Q: What does DFT (r2SCAN) give for HgMgSe2 [#115]?
A: The K0 is 50 GPa.

Task: estimate the rVV10 result for C4N5S3 [P-1].
Answer: cell volume per atom 14 Å³ per atom
As measured, it has a volume of 14.26 Å³/atom (293 K, diffraction).

Q: What does hybrid DFT (HSE06) give for In2NaI3 [#71]?
A: The calculated minimum direct energy gap is 2.543 eV.

Q: What does DFT (PBEsol) give for Al2Ga3InN6 [#21] (ε_biax = -3% in the (001) plane)?
A: The strain energy is 16.85 meV/atom and the half-trace of the in-plane stress tensor (compression negative) is -8.002 GPa.